[r2SCAN meta-GGA] HgZn4S3Se2 [Imm2], -2.4% biaxial strain in the (100) plane: energy relative to the unstrained cell = 10.09 meV/atom, mean in-plane stress, positive in tension = -3.013 GPa
[DFT-LDA] orthorhombic Ca4TeSF4 [No. 65], +2.4% strain along [010], no Poisson relaxation: calculated smallest direct gap = 2.532 eV
[r²SCAN+rVV10] SnSe [F-43m]: volume = 37.2 Å³/atom; vs expt.: SnSe (Fm-3m): volume = 27.27 Å³/atom (diffraction)
[r2SCAN meta-GGA] Y2Ru2O7 pyrochlore, uniaxial strain ε = -1% along [001]: volume = 11.9 Å³/atom